Simulation summary

* SrNiSO6 (P312): GGA-PBEsol Debye temperature from elastic constants 555.6 K
* TaV6 (I4/mmm): DFT-LDA mean density of states in a window of roughly ±0.2 eV centred on EF 1.685 states/eV per atom
* ordered FeIn0.5Ga1.5Se4 (C2), spins alternating (001) planes: MS-PBEl (remark: doubtful: it includes the strain energy of another functional's geometry) ΔE relative to the FM-initialized calculation -14.93 meV per Fe atom
* Sc3CoAg2 (P4/mmm), +2.25% biaxial strain in the (001) plane: MS0 magnetic moment 0.1 μ_B/atom
* SbB2NAs2 (Imm2): SevenNet-l3i5 (machine-learned potential) (remark: without LO-TO splitting) highest optical phonon frequency at Γ 848 cm^-1
* Y2CoIr2Au (C2/m): r²SCAN mean Au-site bond distance (CN = 12) 2.911 Å
* TaMoCo5Pt (P1): EAM (force field) bulk modulus 177 GPa
* NiAs-type TiTe: PET-OMat-S (machine-learned potential) volume 21 A^3/atom [measured: volume 20.34 Å³/atom (diffraction)]
* CuAu-I-type PtMn, +2.25% uniaxial strain along [100], other dimensions held: HISS elastic strain energy 6.220 meV atom⁻¹, uniaxial stress (+ tensile, − compressive) 5.450 GPa
* In5AlP4As2 (P3m1): GGA-PBEsol volume 25 A^3/atom
* Co3N (P6322), -1% biaxial strain in the (11-20) plane: GGA-PBEsol volume 9 A^3/atom
* AmOBr, isolated sheet: HSE maximum site-projected spin moment 5.406 μ_B
* C10H7Sb3 (P-1): r²SCAN+D3(BJ) formation energy from the elements 0.3 eV/atom
* Cd5Be3S7Te (Cm): r²SCAN absorption edge at α = 10 μm⁻¹ 3.383 eV, reflectance at 589 nm 19.94 %, 589 nm refractive index 2.612, extinction coefficient at 589 nm 0.050, 193 nm refractive index 2.490, extinction coefficient at 193 nm 1.696
* CrRh12Zn3 (P4/mmm): GGA-PBEsol transverse wave speed cT in a polycrystalline solid 2.997 km/s, Debye temperature from elastic constants 421.2 K
* Ga4AlBP4Sb2 (Cm): GGA-PBEsol formation energy from the elements -0.2 eV/atom
* Ba5YO6 (C2/m): DFT-LDA mean density of states in a window of roughly ±0.4 eV centred on EF 0.178 states/eV per atom
* Cd2Mg5S4Se3 (R3m): HSE calculated Eg 2.5 eV
* SbS2 (C2/m): TASK directionally averaged hole effective mass (harmonic mean) 0.357 m_e
* Ag4C4N4Te3S (Pm), +4.5% biaxial strain in the (001) plane: GW (G0W0@HSE06) (remark: doubtful) extinction coefficient at 589 nm 0.000
* RbNa2P (Pmmn): r²SCAN+D3(BJ) (remark: doubtful: it includes the strain energy of another functional's geometry) formation energy from the elements -0.4 eV/atom
* HfTi2Zn2Al2 (Cm), Cm order with 70% unlike pairs: r²SCAN volume 16 A^3/atom
* ordered CdSe0.5Te0.5 (P3m1): DFT-LDA GH 14.89 GPa, Hill-averaged Young's modulus 40.58 GPa, C11 69.94 GPa, C12 41.41 GPa, C13 34.84 GPa, C33 82.70 GPa
* Sr2RuS4 (I4/mmm), at 2 GPa: r²SCAN volume strain εV -2.571 %